Simulation summary

Calculations on tetragonal RuNb₅ (space group P4/mmm) (uniaxially strained by -0.8% along [100]) with DFT (PBEsol) yield a V/N of 16.7 Å³/atom.

With TM, we obtain for trigonal Au₂HfSc₂ (space group P3̄m1) a V/N of 21.5 Å³/atom.

When Ga2O3 (C2/m) is measured, the volume is 10.44 Å³/atom (273 K, diffraction). With HSE06 hybrid DFT, we obtain for orthorhombic Ga₂O₃ (space group Pnnm) a V/N of 15.1 Å³/atom.

With r2SCAN+rVV10, we obtain for rhombohedral GaCo₃Mg₂ (space group R3̄m) (under biaxial strain of +2% in the (0001) plane) a V/N of 14.2 Å³/atom.

In the lab, NbKO3 (P4mm) shows a volume of 12.98 Å³/atom (diffraction). Calculations on rhombohedral NbKO₃ (space group R3m) with r2SCAN+D3(BJ)-ATM yield a V/N of 12.9 Å³/atom.

With MACE-MPA-0 (machine-learned potential), we obtain for orthorhombic PdSr₃As₄ (space group Immm) a V/N of 27.4 Å³/atom.

In the lab, LaNbO4 (C2/c) shows a volume of 13.95 Å³/atom (diffraction). With DFT (PBEsol), we obtain for LaNbO4 (space group I41/amd) a V/N of 16.2 Å³/atom.

Calculations on rhombohedral CoTiGe₂Si₂ (space group R3m) with SCAN+rVV10 yield a V/N of 15.1 Å³/atom.

Calculations on orthorhombic Ga₂ScN₃ (space group Immm) with DFT (PBEsol) yield a V/N of 10.1 Å³/atom.

Calculations on triclinic ordered PbHf₀.₅Ti₀.₅Se₃ (space group P1̄) with r2SCAN+rVV10+SOC yield a V/N of 26.5 Å³/atom.

With DFT (PBEsol), we obtain for rhombohedral ordered In₀.₂Ga₀.₈P₀.₄As₀.₆ (space group R3m) a V/N of 22.7 Å³/atom.

Calculations on triclinic ordered Ba₁.₅Sr₀.₅N₂I (space group P1) with r2SCAN meta-GGA yield a V/N of 26.3 Å³/atom.